crystal & space group & theory & volume [Å³ per atom] & experiment \\
\hline
RbTaO3 & Amm2 & PBEsol & 13.1 & RbTaO3 (C2/m): volume = 16.53 Å³/atom (diffraction) \\